DFT results

DFT-PBE predicts that HfPtSe4 [P2/m] (remark: doubtful: it includes the strain energy of another functional's geometry) has an enthalpy of formation of -0.8 eV atom⁻¹.
PBEsol0 gives LaCuOSe [P4/nmm, #129] (biaxially strained by -1.5% in the (110) plane, cell otherwise fixed) a calculated band gap of 3.3 eV. When unstrained LaCuOSe (P4/nmm) is measured, the band gap is 2.8 eV (powder, diffuse reflectance absorption edge).
DFT-PBEsol predicts that K2ClBr [R-3m] (on the lattice of Tl2ClBr) (remark: without LO-TO splitting) has a top zone-centre optical mode of 144 cm-1.
DFT-PBE gives cubic Si₃N₄ ((001)-plane biaxial strain: -1%) a lowest zone-center optical phonon frequency (negative if imaginary) of 303.6 cm-1, a relative permittivity εr (electronic contribution, averaged over directions) of 5.254, a zero-frequency electronic refractive index (directional average) of 2.292 and a birefringence Δn (ne − no) of 0.016. Measurements on unstrained Si3N4 (amorphous) find an electronic permittivity of 3.8 and a refractive index of 2 (transparent range).
DFT-PBE predicts that pyrite-type SnO₂ [Pa3̄, #205] ((111)-plane biaxial strain: -1%) has a calculated minimum direct energy gap of 0.712 eV. Experiment gives unstrained SnO2 (rutile, P42/mnm) a band gap of 3.54 eV (298 K, direct).
PET-MAD-S 1.6 (machine-learned potential) gives In₆GaTe₆Se [R3m, #160] ((0001)-plane biaxial strain: -1%) an energy relative to the unstrained structure of 1.160 meV per atom and a mean in-plane normal stress in the tension-positive convention of -0.651 GPa.
DFT (LDA) gives TcO₃ [Pm3̄m, #221] a polycrystalline Poisson's ratio ν (Hill average) of 0.279, a polycrystalline P-wave velocity of 9.372 km s⁻¹, a polycrystalline shear wave velocity of 5.192 km s⁻¹ and a θD^el of 737.9 K.
MS2 gives Ba₂NbTiO₆ [P4/mmm, #123] a mean density of states in a window of roughly ±0.2 eV centred on EF of 0.202 states/eV per atom.